Relaxed structures from a DFT study of Co on C's site in Si2CN4 (Aea2)

They can include metastable forms and reference structures, such as a clean host or a free molecule. Learned potentials proposed many of the starting structures, and made any amorphous part.

A periodic cell (C23CoN96Si48, charge -1, atomic moments summing to 1.9 μB), relaxed in r2SCAN:
168
Lattice="0 -13.9259 0 0 0 -14.5487 10.9346 -6.963 -7.2743" pbc="T T T"
N 10.5 -19.418 -21.471
N 10.274 -16.862 -21.074
Co 10.829 -7.002 -20.844
Si 7.656 -18.092 -19.396
Si 10.384 -16.706 -19.376
Si 8.758 -9.782 -19.406
C 8.152 -6.987 -19.113
N 7.913 -5.807 -19.095
C 10.933 -13.931 -18.965
N 8.376 -8.172 -19.047
N 10.675 -15.106 -18.921
N 7.524 -10.755 -18.657
N 8.881 -17.15 -18.637
N 10.255 -10.18 -18.646
Si 8.72 -16.769 -16.97
Si 7.677 -11.119 -16.983
Si 4.935 -9.799 -16.965
Si 10.409 -9.795 -16.98
Si 5.986 -4.154 -16.968
N 8.326 -15.144 -16.706
C 8.186 -13.947 -16.744
N 8.042 -12.75 -16.72
N 5.305 -8.172 -16.696
N 10.775 -8.162 -16.728
C 5.459 -6.976 -16.731
N 5.613 -5.781 -16.707
N 7.502 -17.731 -16.214
N 10.234 -17.117 -16.215
N 6.164 -10.762 -16.225
N 3.426 -10.17 -16.222
N 8.897 -10.16 -16.222
N 4.77 -3.194 -16.212
Si 7.66 -18.081 -14.539
Si 4.92 -16.765 -14.537
Si 10.393 -16.75 -14.545
Si 0.435 -11.08 -14.531
Si 6.003 -11.127 -14.548
Si 3.246 -9.829 -14.544
Si 8.735 -9.795 -14.548
Si 2.206 -4.198 -14.536
N 5.319 -15.143 -14.278
N 10.767 -15.121 -14.289
C 5.478 -13.95 -14.312
C 10.932 -13.928 -14.317
N 5.646 -12.756 -14.287
N 2.898 -8.201 -14.273
N 8.36 -8.168 -14.29
C 2.799 -7 -14.331
C 8.204 -6.973 -14.31
N 2.724 -5.798 -14.331
N 8.049 -5.778 -14.273
N 0.484 -1.482 -14.179
N 6.147 -17.729 -13.789
N 8.878 -17.107 -13.795
N 2.018 -10.788 -13.811
N 7.514 -10.755 -13.794
N 4.772 -10.179 -13.799
N 10.249 -10.147 -13.794
N 0.655 -4.039 -13.801
N 3.407 -3.191 -13.787
Si 8.729 -16.743 -12.118
Si 2.178 -11.116 -12.135
Si 7.67 -11.1 -12.113
Si 4.925 -9.796 -12.13
Si 10.401 -9.781 -12.117
Si 0.55 -4.196 -12.102
Si 6 -4.154 -12.11
Si 3.271 -2.801 -12.12
N 8.359 -15.115 -11.864
C 8.203 -13.92 -11.884
N 5.312 -8.17 -11.88
N 10.778 -8.156 -11.867
C 5.474 -6.975 -11.894
C 10.931 -6.961 -11.889
N 3.001 -15.092 -11.814
C 2.776 -13.91 -11.846
N 2.58 -12.72 -11.791
N 8.049 -12.725 -11.846
N 5.638 -5.782 -11.848
N 0.255 -5.793 -11.638
N 7.513 -17.704 -11.365
N 10.242 -17.102 -11.373
N 6.149 -10.751 -11.371
N 0.68 -10.719 -11.372
N 3.408 -10.137 -11.383
N 8.885 -10.128 -11.368
N 2.053 -3.754 -11.363
N 4.784 -3.19 -11.365
Si 7.68 -18.058 -9.683
Si 4.944 -16.736 -9.695
Si 10.402 -16.739 -9.692
Si 0.525 -11.102 -9.706
Si 6 -11.094 -9.691
Si 3.257 -9.776 -9.708
Si 8.748 -9.765 -9.68
Si 2.214 -4.129 -9.694
N 10.765 -15.11 -9.46
C 5.474 -13.915 -9.455
C 10.928 -13.919 -9.484
N 0.157 -12.734 -9.453
C 2.746 -6.949 -9.463
C 8.22 -6.947 -9.451
C -0.001 -0.004 -9.484
N 5.318 -15.11 -9.431
N 5.632 -12.72 -9.418
N 2.888 -8.147 -9.438
N 8.377 -8.141 -9.419
N 2.609 -5.752 -9.426
N 8.04 -5.756 -9.447
N 4.771 -10.13 -8.95
N 6.161 -17.697 -8.938
N 8.884 -17.074 -8.94
N 2.038 -10.738 -8.948
N 7.509 -10.721 -8.946
N 10.246 -10.153 -8.943
N 0.7 -3.778 -8.939
N 3.43 -3.164 -8.94
Si 8.725 -16.691 -7.261
Si 2.198 -11.099 -7.274
Si 7.692 -11.06 -7.269
Si 4.931 -9.766 -7.274
Si 10.508 -9.799 -7.252
Si 0.539 -4.143 -7.269
Si 6.011 -4.128 -7.264
Si 3.27 -2.812 -7.265
N 2.883 -15.115 -6.997
N 8.212 -15.092 -7.043
C 2.728 -13.92 -7.034
C 8.136 -13.889 -7.049
N 2.57 -12.726 -7.011
N 8.038 -12.689 -6.997
N 5.282 -8.136 -7.013
C 5.454 -6.943 -7.039
N 0.163 -5.771 -7.011
N 5.616 -5.75 -7.006
N 7.525 -17.701 -6.514
N 0.684 -10.743 -6.519
N 6.164 -10.711 -6.526
N 3.419 -10.139 -6.52
N 8.918 -10.099 -6.535
N 2.054 -3.787 -6.519
N 4.785 -3.163 -6.515
Si 6.008 -11.094 -4.857
Si 4.931 -16.737 -4.836
Si 0.529 -11.105 -4.842
Si 3.264 -9.79 -4.839
Si 2.202 -4.146 -4.841
N 5.297 -15.108 -4.578
C 5.459 -13.915 -4.621
N 0.149 -12.729 -4.589
N 5.619 -12.72 -4.606
N 2.886 -8.164 -4.572
C 2.729 -6.97 -4.608
N 2.571 -5.775 -4.586
N 6.147 -17.7 -4.089
N 2.048 -10.76 -4.095
N 4.785 -10.14 -4.097
N 0.689 -3.781 -4.098
N 3.419 -3.184 -4.09
Si 2.182 -11.119 -2.408
Si 0.528 -4.138 -2.417
Si 3.253 -2.827 -2.408
N 2.907 -15.125 -2.176
C 2.708 -13.938 -2.175
N 0.157 -5.764 -2.181
N 2.531 -12.746 -2.139
N 0.69 -10.714 -1.67
N 2.047 -3.807 -1.664

A periodic cell (C23CoN96Si48, charge +1, atomic moments summing to 1.9 μB), relaxed in r2SCAN:
168
Lattice="0 -13.9259 0 0 0 -14.5487 10.9346 -6.963 -7.2743" pbc="T T T"
N 10.857 -19.573 -21.193
N 10.253 -17.052 -21.085
Co 10.422 -7.163 -20.737
N 8.918 -7.934 -19.58
Si 8.83 -9.74 -19.474
Si 7.616 -18.017 -19.381
Si 10.396 -16.754 -19.391
C 8.319 -6.871 -19.292
N 10.729 -15.132 -19.098
C 10.919 -13.945 -19.108
N 7.856 -5.801 -19.061
N 7.517 -10.486 -18.664
N 10.287 -10.144 -18.663
N 8.889 -17.146 -18.641
Si 8.729 -16.695 -16.975
Si 7.694 -11.011 -17.013
Si 10.439 -9.763 -16.98
Si 4.932 -9.738 -16.979
Si 5.987 -4.086 -16.959
C 8.22 -13.853 -16.862
N 8.082 -12.653 -16.893
N 8.363 -15.051 -16.8
N 10.807 -8.131 -16.772
N 5.292 -8.108 -16.716
C 5.456 -6.912 -16.744
N 5.63 -5.72 -16.723
N 7.507 -17.647 -16.22
N 10.243 -17.059 -16.226
N 6.177 -10.696 -16.25
N 3.423 -10.13 -16.23
N 8.918 -10.09 -16.232
N 4.769 -3.133 -16.216
Si 6.024 -11.087 -14.578
Si 2.26 -4.191 -14.563
Si 7.672 -18.037 -14.55
Si 4.934 -16.719 -14.538
Si 10.405 -16.713 -14.544
Si 0.529 -11.097 -14.528
Si 3.273 -9.809 -14.55
Si 8.754 -9.748 -14.55
N 5.295 -15.097 -14.254
N 10.781 -15.093 -14.271
C 5.479 -13.908 -14.328
N 5.667 -12.718 -14.342
N 8.376 -8.126 -14.282
C 2.764 -7.002 -14.303
C 8.214 -6.932 -14.324
N 2.67 -5.8 -14.295
N 8.052 -5.738 -14.312
N 0.178 -1.45 -14.309
N 2.859 -8.201 -14.245
N 6.156 -17.692 -13.801
N 8.89 -17.073 -13.796
N 2.059 -10.798 -13.807
N 7.534 -10.732 -13.82
N 4.794 -10.145 -13.815
N 10.268 -10.114 -13.806
N 0.717 -3.922 -13.796
N 3.421 -3.179 -13.797
Si 8.734 -16.745 -12.114
Si 2.206 -11.121 -12.117
Si 7.678 -11.104 -12.143
Si 4.942 -9.778 -12.139
Si 10.422 -9.78 -12.126
Si 0.568 -4.193 -12.094
Si 6 -4.141 -12.13
Si 3.274 -2.822 -12.121
C 2.729 -13.936 -11.87
C 8.214 -13.925 -11.884
N 8.053 -12.729 -11.88
N 5.312 -8.155 -11.872
C 5.465 -6.959 -11.904
N 5.616 -5.764 -11.875
N 2.866 -15.133 -11.849
N 8.378 -15.118 -11.824
N 2.574 -12.741 -11.828
N 10.8 -8.164 -11.833
N 0.164 -5.792 -11.778
N 7.515 -17.722 -11.377
N 10.243 -17.134 -11.37
N 0.69 -10.741 -11.378
N 6.16 -10.75 -11.397
N 3.426 -10.143 -11.391
N 8.895 -10.131 -11.394
N 2.074 -3.807 -11.371
N 4.792 -3.164 -11.379
Si 7.662 -18.102 -9.706
Si 10.409 -16.808 -9.693
Si 4.956 -16.734 -9.704
Si 0.525 -11.075 -9.695
Si 5.989 -11.101 -9.722
Si 3.264 -9.769 -9.717
Si 8.748 -9.81 -9.714
Si 2.229 -4.139 -9.688
C 0.006 -13.896 -9.482
C 5.475 -13.917 -9.472
N 2.892 -8.147 -9.452
C 2.747 -6.951 -9.456
N 8.015 -5.813 -9.456
N 10.819 -15.2 -9.391
N 5.34 -15.114 -9.438
N 0.123 -12.697 -9.431
N 5.612 -12.72 -9.443
N 8.49 -8.176 -9.355
C 8.247 -6.995 -9.443
N 2.601 -5.756 -9.398
N 2.044 -10.729 -8.96
N 7.507 -10.75 -8.973
N 10.253 -10.274 -8.989
N 4.78 -10.125 -8.966
N 0.709 -3.767 -8.952
N 3.438 -3.152 -8.957
N 6.161 -17.714 -8.944
N 8.892 -17.154 -8.946
Si 8.718 -16.754 -7.285
Si 2.202 -11.082 -7.283
Si 7.641 -11.129 -7.305
Si 10.437 -9.978 -7.33
Si 4.926 -9.754 -7.294
Si 0.552 -4.123 -7.274
Si 5.982 -4.127 -7.267
Si 3.279 -2.779 -7.286
C 8.146 -13.95 -7.06
N 2.89 -15.088 -7.022
N 8.299 -15.145 -7.024
C 2.739 -13.893 -7.045
N 7.987 -12.756 -7.035
N 2.588 -12.699 -7.008
N 5.316 -8.133 -7.019
C 0.013 -6.937 -7.028
C 5.439 -6.934 -7.034
N 0.179 -5.744 -6.999
N 5.574 -5.737 -6.978
N 8.915 -10.212 -6.567
N 7.521 -17.744 -6.516
N 0.685 -10.732 -6.532
N 6.156 -10.709 -6.542
N 3.415 -10.108 -6.534
N 2.071 -3.758 -6.537
N 4.797 -3.113 -6.523
Si 0.539 -11.109 -4.859
Si 6.021 -11.008 -4.858
Si 3.252 -9.749 -4.857
Si 2.236 -4.117 -4.866
Si 4.925 -16.649 -4.849
N 5.298 -15.018 -4.592
C 0.034 -13.934 -4.608
C 5.534 -13.833 -4.596
N 0.207 -12.742 -4.594
N 2.876 -8.126 -4.594
C 2.761 -6.927 -4.62
N 2.654 -5.726 -4.583
N 5.787 -12.653 -4.542
N 6.133 -17.628 -4.085
N 2.044 -10.725 -4.099
N 4.771 -10.097 -4.108
N 0.705 -3.81 -4.128
N 3.416 -3.108 -4.103
Si 0.573 -4.226 -2.473
Si 2.221 -11.121 -2.433
Si 3.248 -2.802 -2.416
C 2.734 -13.931 -2.175
N 2.647 -12.729 -2.189
C 0.058 -7.047 -2.199
N 0.242 -5.856 -2.213
N 2.829 -15.129 -2.099
N 0.685 -10.839 -1.669
N 2.062 -3.83 -1.688

A periodic cell (C23CoN96Si48, charge -3, atomic moments summing to 1.9 μB), relaxed in r2SCAN with forces of up to 0.19 eV/Å left:
168
Lattice="0 -13.9259 0 0 0 -14.5487 10.9346 -6.963 -7.2743" pbc="T T T"
N 10.217 -16.87 -21.087
Co 10.403 -6.643 -20.564
C 8.809 -6.964 -19.562
Si 7.81 -18.179 -19.411
Si 10.363 -16.618 -19.376
Si 8.716 -9.637 -19.435
N 8.53 -5.721 -19.275
N 10.643 -14.974 -19.057
C 10.868 -13.794 -19.147
N 8.234 -8.061 -19.147
N 6.209 -17.844 -18.676
N 7.541 -10.722 -18.673
N 10.245 -10.044 -18.653
N 8.839 -16.99 -18.638
Si 8.718 -16.711 -16.959
Si 7.718 -11.079 -17.012
Si 4.984 -9.817 -17.018
Si 10.42 -9.719 -16.989
Si 6.042 -4.207 -16.99
N 5.452 -8.204 -16.865
C 5.571 -7.012 -16.782
C 10.931 -20.837 -16.738
C 8.226 -13.902 -16.703
N 8.14 -12.7 -16.742
N 8.314 -15.101 -16.588
N 10.829 -8.115 -16.628
N 5.672 -5.815 -16.625
N 7.531 -17.719 -16.211
N 10.23 -17.066 -16.188
N 6.188 -10.788 -16.247
N 3.464 -10.075 -16.245
N 8.911 -10.107 -16.224
N 4.818 -3.219 -16.243
Si 4.977 -16.775 -14.565
Si 6.031 -11.129 -14.569
Si 3.4 -9.576 -14.577
Si 7.69 -18.095 -14.546
Si 10.403 -16.753 -14.517
Si 8.757 -9.8 -14.546
N 3.464 -7.872 -14.535
Si 2.179 -4.047 -14.539
Si 0.621 -10.893 -14.419
C 2.966 -6.782 -14.402
N 5.433 -15.162 -14.333
C 5.543 -13.961 -14.344
N 5.673 -12.763 -14.299
C 8.234 -6.988 -14.292
N 8.099 -5.79 -14.295
N 10.778 -15.129 -14.197
N 8.375 -8.183 -14.217
N 2.495 -5.683 -14.231
N 6.169 -17.768 -13.797
N 8.89 -17.121 -13.77
N 7.555 -10.799 -13.819
N 2.081 -10.2 -13.783
N 10.277 -10.161 -13.805
N 4.85 -10.149 -13.822
N 0.687 -3.652 -13.823
N 3.458 -3.135 -13.809
N 0.77 -12.224 -13.43
Si 1.922 -11.291 -12.364
Si 0.515 -4.02 -12.164
Si 8.736 -16.794 -12.09
Si 7.679 -11.148 -12.138
Si 4.882 -9.885 -12.115
Si 10.422 -9.821 -12.124
Si 6.013 -4.231 -12.125
Si 3.305 -2.784 -12.126
C 8.207 -13.978 -11.88
N 8.073 -12.782 -11.904
N 10.78 -8.188 -11.87
C 5.487 -7.059 -11.886
N 5.667 -5.861 -11.889
N 0.144 -5.646 -11.89
N 8.342 -15.174 -11.799
N 3.074 -15.084 -11.829
C 2.828 -13.896 -11.774
N 5.316 -8.247 -11.827
N 2.655 -12.713 -11.627
N 7.527 -17.785 -11.367
N 6.164 -10.822 -11.39
N 3.387 -10.246 -11.421
N 8.909 -10.202 -11.392
N 2.051 -3.722 -11.396
N 4.801 -3.261 -11.376
N 10.257 -17.137 -11.347
N 0.67 -10.557 -11.325
Si 3.247 -9.858 -9.789
Si 7.699 -18.114 -9.681
Si 4.957 -16.814 -9.705
Si 10.419 -16.762 -9.666
Si 6.005 -11.158 -9.709
Si 0.514 -11.038 -9.722
Si 8.74 -9.806 -9.716
Si 2.201 -4.164 -9.742
N 8.274 -8.189 -9.584
N 10.795 -15.121 -9.451
C 5.507 -13.992 -9.469
N 0.115 -12.676 -9.477
N 2.918 -8.194 -9.496
C 2.728 -7.005 -9.54
C 8.206 -6.993 -9.492
N 2.54 -5.806 -9.521
N 5.327 -15.185 -9.449
N 5.699 -12.804 -9.426
N 8.104 -5.794 -9.386
N 8.888 -17.098 -8.958
N 7.517 -10.769 -8.966
N 4.758 -10.22 -8.97
N 10.246 -10.124 -8.967
N 0.7 -3.768 -8.97
N 3.443 -3.241 -8.952
N 6.172 -17.775 -8.949
N 2.023 -10.743 -8.934
Si 8.694 -16.708 -7.282
Si 2.186 -11.134 -7.284
Si 7.704 -11.09 -7.278
Si 4.923 -9.839 -7.301
Si 10.379 -9.569 -7.279
Si 6.042 -4.198 -7.264
Si 0.556 -4.148 -7.302
Si 3.3 -2.864 -7.281
N 8.103 -15.127 -7.145
C 2.739 -13.964 -7.061
C 8.096 -13.922 -7.105
N 5.261 -8.201 -7.069
N 10.579 -7.963 -7.105
C 5.477 -7.016 -7.053
N 0.186 -5.782 -7.052
N 2.946 -15.152 -7.035
N 2.531 -12.776 -7.024
N 8.063 -12.722 -7.017
C 0.014 -6.975 -7.021
N 5.663 -5.825 -6.994
N 6.154 -10.787 -6.552
N 7.53 -17.724 -6.527
N 0.685 -10.772 -6.497
N 3.417 -10.199 -6.522
N 8.891 -10.149 -6.53
N 2.065 -3.81 -6.528
N 4.805 -3.236 -6.53
Si 5.013 -16.828 -4.852
Si 6.052 -11.146 -4.874
Si 0.546 -11.132 -4.816
Si 3.282 -9.842 -4.846
Si 2.234 -4.172 -4.849
N 5.412 -15.197 -4.584
C 5.57 -13.999 -4.63
N 0.187 -12.766 -4.567
N 5.73 -12.803 -4.619
N 2.946 -8.196 -4.599
C 2.774 -7.003 -4.63
N 2.6 -5.808 -4.608
C 0.015 -0.033 -4.604
N 2.05 -10.761 -4.059
N 4.79 -10.238 -4.121
N 0.719 -3.807 -4.101
N 3.469 -3.214 -4.11
Si 2.221 -11.089 -2.357
Si 0.539 -4.117 -2.403
Si 3.309 -2.817 -2.438
N 3.004 -15.095 -2.218
C 2.81 -13.904 -2.181
C 0.033 -6.962 -2.193
N 0.211 -5.769 -2.167
N 2.659 -12.708 -2.119
N 2.065 -3.742 -1.685
N 0.688 -10.764 -1.624

A periodic cell (C23CoN96Si48, charge -2, atomic moments summing to 2.8 μB), relaxed in r2SCAN with forces of up to 0.12 eV/Å left:
168
Lattice="0 -13.9259 0 0 0 -14.5487 10.9346 -6.963 -7.2743" pbc="T T T"
Co 10.499 -7.242 -21.25
N 10.27 -17.123 -21.098
N 9.664 -8.801 -20.895
Si 8.861 -9.746 -19.607
Si 7.656 -18.18 -19.375
Si 10.389 -16.783 -19.433
N 10.697 -15.15 -19.12
N 7.895 -5.864 -19.017
C 8.122 -7.06 -18.926
N 8.312 -8.236 -18.757
N 8.887 -17.182 -18.666
N 7.529 -10.68 -18.7
N 10.26 -10.287 -18.628
Si 7.699 -11.036 -17.05
Si 8.733 -16.721 -17.017
Si 10.42 -9.806 -17.014
Si 4.962 -9.72 -17.014
Si 5.989 -4.087 -16.967
N 8.375 -15.082 -16.805
C 8.21 -13.882 -16.816
N 8.042 -12.69 -16.764
N 10.85 -8.176 -16.768
N 5.307 -8.087 -16.749
C 5.461 -6.894 -16.734
N 5.61 -5.7 -16.648
N 6.187 -10.675 -16.258
N 3.451 -10.069 -16.257
N 7.505 -17.648 -16.225
N 10.242 -17.09 -16.245
N 8.922 -10.13 -16.221
N 4.781 -3.103 -16.219
Si 7.66 -18.029 -14.561
Si 10.393 -16.718 -14.573
Si 0.575 -11.168 -14.571
Si 6.022 -11.04 -14.591
Si 8.76 -9.75 -14.565
Si 3.286 -9.708 -14.581
Si 2.229 -4.08 -14.554
Si 4.936 -16.673 -14.542
C 2.865 -6.87 -14.376
N 2.782 -5.668 -14.367
N 5.348 -15.058 -14.271
N 10.761 -15.085 -14.316
C 5.489 -13.862 -14.336
N 0.362 -12.757 -14.341
N 5.643 -12.668 -14.339
N 2.98 -8.067 -14.333
N 8.384 -8.119 -14.298
C 8.204 -6.927 -14.336
N 8.02 -5.735 -14.309
N 6.151 -17.659 -13.804
N 8.887 -17.078 -13.807
N 7.533 -10.706 -13.818
N 2.072 -10.622 -13.814
N 4.807 -10.077 -13.833
N 10.263 -10.104 -13.783
N 0.717 -3.874 -13.795
N 3.421 -3.082 -13.787
Si 2.203 -11.065 -12.173
Si 4.929 -9.74 -12.154
Si 8.724 -16.738 -12.125
Si 7.664 -11.087 -12.149
Si 10.39 -9.754 -12.098
Si 0.582 -4.206 -12.108
Si 5.995 -4.107 -12.133
Si 3.276 -2.756 -12.103
C 10.913 -20.851 -11.875
N 8.3 -15.122 -11.871
C 2.77 -13.869 -11.887
C 8.151 -13.925 -11.917
N 2.645 -12.673 -11.898
N 7.991 -12.732 -11.91
N 5.299 -8.116 -11.864
C 0.071 -7.022 -11.863
C 5.444 -6.922 -11.911
N 5.584 -5.726 -11.897
N 2.927 -15.064 -11.792
N 10.714 -8.115 -11.825
N 0.406 -5.865 -11.808
N 7.521 -17.733 -11.384
N 10.242 -17.072 -11.384
N 0.7 -10.735 -11.385
N 6.152 -10.7 -11.416
N 8.889 -10.173 -11.357
N 3.42 -10.098 -11.393
N 2.089 -3.761 -11.362
N 4.804 -3.126 -11.367
Si 5.94 -11.129 -9.765
Si 7.668 -18.144 -9.712
Si 4.969 -16.732 -9.684
Si 10.39 -16.739 -9.692
N 5.366 -12.724 -9.696
Si 0.524 -11.11 -9.724
Si 8.679 -9.883 -9.658
Si 3.251 -9.765 -9.717
Si 2.232 -4.118 -9.688
C 5.381 -13.921 -9.553
C 0.021 -13.938 -9.512
C 10.913 -13.909 -9.466
N 0.138 -12.734 -9.452
C 8.101 -7.068 -9.485
C 2.75 -6.941 -9.454
N 7.955 -5.869 -9.502
N 5.371 -15.117 -9.376
N 10.603 -15.074 -9.445
N 8.211 -8.268 -9.438
N 2.864 -8.142 -9.429
N 2.639 -5.741 -9.412
N 8.895 -17.208 -8.956
N 7.464 -10.922 -8.981
N 2.04 -10.746 -8.968
N 4.771 -10.123 -8.98
N 6.164 -17.739 -8.949
N 10.195 -10.222 -8.908
N 0.717 -3.777 -8.933
N 3.449 -3.151 -8.937
N 7.22 -13.164 -7.373
Si 8.743 -16.883 -7.266
Si 7.512 -11.479 -7.317
Si 2.192 -11.077 -7.288
Si 4.943 -9.796 -7.299
Si 5.99 -4.179 -7.269
Si 0.55 -4.108 -7.26
Si 3.294 -2.787 -7.266
C 7.782 -14.218 -7.184
Si 10.157 -10.188 -7.166
C 5.418 -6.974 -7.053
N 8.301 -15.281 -6.958
N 2.921 -15.085 -7.012
C 2.743 -13.893 -7.035
N 2.56 -12.702 -6.996
N 5.335 -8.175 -7.015
C 0.002 -6.929 -7.037
N 5.474 -5.769 -7.035
N 0.177 -5.737 -6.967
N 6.109 -10.793 -6.551
N 3.405 -10.096 -6.562
N 7.521 -17.864 -6.522
N 0.677 -10.714 -6.542
N 2.065 -3.742 -6.511
N 4.811 -3.149 -6.523
N 8.88 -11.095 -6.443
Si 0.535 -11.064 -4.859
Si 6.029 -11.054 -4.852
Si 3.272 -9.728 -4.886
Si 4.963 -16.694 -4.848
Si 2.217 -4.08 -4.829
N 5.336 -15.07 -4.605
C 5.473 -13.869 -4.595
N 0.172 -12.698 -4.603
N 2.891 -8.094 -4.646
C 2.747 -6.898 -4.627
N 2.601 -5.702 -4.551
N 5.606 -12.675 -4.52
N 6.15 -17.687 -4.096
N 2.049 -10.678 -4.134
N 4.786 -10.072 -4.14
N 0.697 -3.734 -4.081
N 3.433 -3.099 -4.1
Si 2.219 -11.027 -2.451
Si 0.541 -4.119 -2.404
Si 3.266 -2.734 -2.422
N 2.64 -12.649 -2.256
C 2.759 -13.844 -2.217
N 0.283 -5.778 -2.168
N 2.909 -15.04 -2.146
N 0.731 -10.651 -1.699
N 2.05 -3.703 -1.677

A periodic cell (C23CoN96Si48, atomic moments summing to 2.6 μB), relaxed in r2SCAN:
168
Lattice="0 -13.9259 0 0 0 -14.5487 10.9346 -6.963 -7.2743" pbc="T T T"
N 10.679 -19.503 -21.283
N 10.266 -16.961 -21.089
Co 10.326 -7.104 -20.724
Si 8.831 -9.754 -19.472
N 8.838 -7.977 -19.498
Si 7.619 -18.055 -19.377
Si 10.386 -16.732 -19.393
C 8.263 -6.907 -19.243
N 10.642 -15.113 -19.014
C 10.925 -13.943 -19.035
N 7.806 -5.824 -19.03
N 7.522 -10.525 -18.661
N 10.287 -10.179 -18.663
N 8.888 -17.172 -18.639
Si 8.722 -16.721 -16.978
Si 7.697 -11.036 -17.013
Si 4.935 -9.755 -16.979
Si 10.444 -9.783 -16.991
Si 5.983 -4.101 -16.962
N 8.084 -12.681 -16.884
N 8.333 -15.082 -16.779
C 8.209 -13.881 -16.85
N 10.802 -8.143 -16.788
N 5.307 -8.124 -16.719
C 5.454 -6.927 -16.745
N 5.611 -5.732 -16.721
N 7.503 -17.677 -16.218
N 10.238 -17.076 -16.226
N 6.18 -10.712 -16.249
N 3.425 -10.136 -16.234
N 8.924 -10.114 -16.233
N 4.771 -3.143 -16.211
Si 6.024 -11.096 -14.576
Si 3.258 -9.818 -14.551
Si 8.762 -9.764 -14.554
Si 2.253 -4.21 -14.557
Si 7.668 -18.052 -14.547
Si 4.929 -16.73 -14.534
Si 10.398 -16.726 -14.547
Si 0.488 -11.109 -14.525
N 10.771 -15.101 -14.285
C 5.493 -13.921 -14.324
N 5.686 -12.732 -14.341
N 8.389 -8.138 -14.297
C 2.813 -7.005 -14.322
C 8.22 -6.945 -14.325
N 2.786 -5.8 -14.342
N 8.053 -5.752 -14.301
N 5.31 -15.11 -14.249
N 2.854 -8.208 -14.241
N 0.184 -1.421 -14.182
N 6.152 -17.708 -13.799
N 8.885 -17.086 -13.795
N 2.045 -10.802 -13.816
N 7.534 -10.73 -13.816
N 4.787 -10.161 -13.818
N 10.272 -10.127 -13.803
N 0.706 -4.016 -13.816
N 3.415 -3.176 -13.795
Si 8.733 -16.747 -12.113
Si 2.189 -11.123 -12.133
Si 7.682 -11.101 -12.138
Si 4.938 -9.792 -12.144
Si 10.422 -9.784 -12.122
Si 0.58 -4.21 -12.114
Si 6.005 -4.152 -12.125
Si 3.28 -2.812 -12.121
C 2.735 -13.93 -11.858
C 8.21 -13.925 -11.889
N 8.052 -12.73 -11.883
N 5.307 -8.165 -11.888
C 5.469 -6.971 -11.904
N 5.632 -5.777 -11.862
N 2.94 -15.115 -11.82
N 8.369 -15.12 -11.837
N 2.535 -12.742 -11.817
N 10.797 -8.162 -11.847
N 0.264 -5.81 -11.697
N 7.518 -17.722 -11.371
N 10.246 -17.122 -11.372
N 0.689 -10.713 -11.378
N 6.164 -10.748 -11.393
N 3.423 -10.154 -11.395
N 8.902 -10.142 -11.382
N 2.076 -3.786 -11.371
N 4.797 -3.18 -11.374
Si 7.674 -18.098 -9.697
Si 10.407 -16.788 -9.69
Si 4.96 -16.738 -9.703
Si 0.524 -11.079 -9.706
Si 6 -11.102 -9.717
Si 3.265 -9.776 -9.723
Si 8.763 -9.807 -9.697
Si 2.238 -4.136 -9.695
C 0.008 -13.907 -9.507
C 5.478 -13.919 -9.474
N 0.134 -12.709 -9.457
N 2.89 -8.149 -9.472
C 2.756 -6.951 -9.471
C 8.229 -6.992 -9.45
N 8.018 -5.805 -9.454
N 10.79 -15.17 -9.41
N 5.349 -15.117 -9.437
N 5.607 -12.721 -9.448
N 8.428 -8.18 -9.389
N 2.624 -5.754 -9.407
N 7.518 -10.759 -8.969
N 2.042 -10.73 -8.96
N 10.266 -10.229 -8.969
N 4.783 -10.127 -8.968
N 6.166 -17.714 -8.942
N 8.892 -17.138 -8.941
N 0.72 -3.771 -8.95
N 3.446 -3.156 -8.949
Si 8.72 -16.745 -7.274
Si 2.201 -11.086 -7.285
Si 7.671 -11.121 -7.296
Si 10.49 -9.899 -7.291
Si 4.935 -9.761 -7.294
Si 0.559 -4.129 -7.275
Si 5.996 -4.131 -7.266
Si 3.285 -2.789 -7.279
C 8.114 -13.951 -7.059
N 8.211 -15.153 -7.037
N 2.889 -15.097 -7.019
C 2.734 -13.902 -7.048
N 7.994 -12.753 -7.02
N 2.577 -12.708 -7.017
N 5.304 -8.134 -7.021
C 0.013 -6.946 -7.039
C 5.435 -6.936 -7.039
N 0.189 -5.754 -7.008
N 5.566 -5.739 -6.986
N 8.932 -10.205 -6.563
N 7.529 -17.76 -6.51
N 0.687 -10.73 -6.53
N 6.168 -10.71 -6.543
N 3.422 -10.122 -6.537
N 2.075 -3.769 -6.532
N 4.804 -3.122 -6.521
Si 0.537 -11.107 -4.855
Si 6.029 -11.021 -4.862
Si 3.257 -9.764 -4.858
Si 2.233 -4.125 -4.857
Si 4.927 -16.663 -4.845
N 5.279 -15.028 -4.59
C 0.025 -13.932 -4.614
C 5.522 -13.845 -4.601
N 0.189 -12.738 -4.603
N 5.775 -12.665 -4.554
N 2.874 -8.14 -4.601
C 2.758 -6.94 -4.623
N 2.647 -5.74 -4.586
N 6.135 -17.636 -4.084
N 2.048 -10.738 -4.101
N 4.777 -10.106 -4.111
N 0.707 -3.802 -4.119
N 3.42 -3.125 -4.099
Si 0.563 -4.195 -2.45
Si 2.205 -11.115 -2.424
Si 3.251 -2.806 -2.412
C 2.727 -13.928 -2.174
N 2.616 -12.728 -2.173
C 0.038 -7.018 -2.205
N 0.226 -5.829 -2.215
N 2.856 -15.124 -2.123
N 0.686 -10.797 -1.668
N 2.066 -3.824 -1.682
